First-principles data

orthorhombic Fr2NaTl3Cl6 in Amm2 by DFT-r2SCAN → volume 37.5 Å³/atom
Al2S2Te in I41md by PBE0 → calculated smallest direct gap 4.388 eV
orthorhombic Au3Cu5 in Cmmm, biaxial ε∥ = +2.4%, (001) plane by DFT-r2SCAN → density of states within about 0.2 eV of the Fermi level 0.254 states/eV per atom, energy relative to the unstrained cell 5.409 meV/atom, mean in-plane stress, positive in tension 2.136 GPa
monoclinic In3Al2SbSe6 in C2/m by PET-MAD-S 1.6 (machine-learned potential) → shear modulus (Hill average) 22.65 GPa, Young's modulus (Hill average) 58.86 GPa, Poisson's ratio (Hill average) 0.299, longitudinal speed of sound in a polycrystal 3.787 km/s, transverse speed of sound in a polycrystal 2.026 km/s, elastic Debye temperature 230.6 K
trigonal CsLiTeCl6 in P312, 8 GPa by r²SCAN+D4 → volume 24.4 Å³/atom
orthorhombic MnNi4 in Immm by DFT-HSE06 (remark: doubtful: it relaxed to a cell whose proportions differ from the given one's by over 8%) → density of states within about 0.2 eV of the Fermi level 0.236 states/eV per atom, spin polarisation near the Fermi level -9.58 %, largest spin moment on one atom 4.039 μB; vs measured: Ni0.8Mn0.2 (alloy): ordered moment = 0.98 μB (for Mn, 96 K, in 20 kOe field, neutron diffuse scattering)
cubic TiFe2Ga in Fm-3m by DFT (LDA) → volume 11.6 Å³/atom; vs measured: volume = 12.54 Å³/atom (diffraction)
rhombohedral NaAuF6 in R-3m, 1.5 GPa by DFT-r2SCAN (remark: doubtful: two programs disagree under PBEsol; without LO-TO splitting) → top optical phonon 629 cm-1
monoclinic LuScSe2O6F2 in Pm by DFT (LDA) → mean electron mass 1.93 m_e
tetragonal RuCoNiAl3 in P4mm by DFT-r2SCAN → density of states within about 0.4 eV of the Fermi level 0.390 states/eV per atom, highest zone-centre vibration of the computed cell 407.9 cm⁻¹
cubic Na4BrCl3 in Pm-3m by DFT-HSE06 → calculated band gap 6.10 eV
La4Sc2O9 in P-3m1 by DFT-PBEsol (remark: doubtful: the cell is unstable against strain in DFT) → elastic constant C11 162.4 GPa, elastic constant C12 191.9 GPa, elastic constant C13 95.35 GPa, elastic constant C33 151.3 GPa, elastic constant C44 60.27 GPa
tetragonal Ni2AgGe in P4/mmm by rVV10 → volume 13.8 Å³/atom
ZrSe2Br2 in C2/m, -1.2% biaxial strain in the (001) plane by rVV10 → volume 27.5 Å³/atom
CdI2-type GeTe2 by BEEF-vdW → energy of formation 0.06 eV/atom
orthorhombic Y2RuP in Amm2 by DFT-PBEsol → density 6.360 g/cm³, mean distance to the nearest neighbour 2.666 Å, lattice constant a 3.931 Å, lattice constant b 3.962 Å, lattice constant c 10.39 Å, mean distance from the Y site to its 7 nearest neighbours 2.918 Å